Simulation summary

Q: What does r2SCAN give for CeRhIn5(112) [P4/mmm, No. 123]?
A: The surface energy is 0.95 J/m2.

Task: estimate the r2SCAN result for CeNi2Sn2(102) [P4/nmm, No. 129].
Answer: surface energy 1.14 J/m2

Q: What does r2SCAN give for the (01-2) surface of Hf14ZrNbO32 [P1] (remark: may be polar)?
A: The surface energy is 1.53 J/m2.

Q: What does a hybrid's calculation of manganese's light (HSE06 ΔSCF on r²SCAN+U's structure, scaled to measurement) give for Li2Cd3Cl8 [C2/m]?
A: The Eem(Mn²⁺) is 1.978 eV.

Task: estimate the r2SCAN result for ScZrSe2 [R-3m, No. 166] (no spin).
Answer: ΔEf -1.49 eV per atom

Q: What does r2SCAN give for L12 HoAl3(211)?
A: The work function is 3.83 eV.

Q: What does r²SCAN+U give for FeO [C2/c, No. 15]?
A: The atomic volume is 10.3 Å3/atom.
Experimentally, FeO (R-3m) has a volume of 10.05 Å³/atom (10 K, diffraction).

Q: What does r2SCAN give for Ti35Nb [P-6m2, No. 187]?
A: The atomic volume is 17.3 Å3/atom.

Task: estimate the r²SCAN+rVV10 result for the (210) surface of Be2Sn2AsP3 [C2].
Answer: surface energy 1.13 J/m2

Q: What does r2SCAN give for PbSn(BO3)2 [R-3, No. 148]?
A: The conduction-band density of states effective mass is 0.54 m_0, the hole density-of-states effective mass is 8.99 m_0, the closest approach in energy of the next band to the lowest conduction band in the vicinity of the CBM is 1.59 eV, the smallest principal value of the conduction-band effective mass tensor is 0.47 m_0, the electron effective mass in the heaviest direction is 0.81 m_0 and the splitting between the spin-up and spin-down conduction band minima is 0.00 eV.

Task: estimate the r2SCAN result for the (103) surface of Ti2CrRh [P4/mmm].
Answer: work function 4.08 eV

Q: What does HSE06 give for La24Ti7SbO48 [Cm] (remark: the magnetic order is undecided)?
A: The magnetization M is 0.04 μB/atom.

Q: What does r²SCAN+rVV10 give for BiSc3S6 [Pnma, No. 62]?
A: The smallest principal value of the conduction-band effective mass tensor is 1.13 m_0, the electron effective mass in the heaviest direction is 5.08 m_0, the energy separation to the next conduction band at the CBM is 0.00 eV, the closest approach in energy of the next band to the lowest conduction band in the vicinity of the CBM is 0.00 eV, the splitting between the spin-up and spin-down conduction band minima is 0.00 eV and the hole effective mass in the lightest direction is 0.91 m_0.

Task: estimate the r2SCAN result for Mg4NiRh3(11-20) [R-3m, No. 166] (no spin).
Answer: work function 4.22 eV

Task: estimate the r2SCAN result for NaAg7Al8S16 [I-4] (no spin).
Answer: atomic volume 21.4 Å3/atom

Task: estimate the DD-RSH-CAM with spin-orbit coupling result for MgZnTeSe [P3m1, No. 156].
Answer: calculated band gap Eg 2.81 eV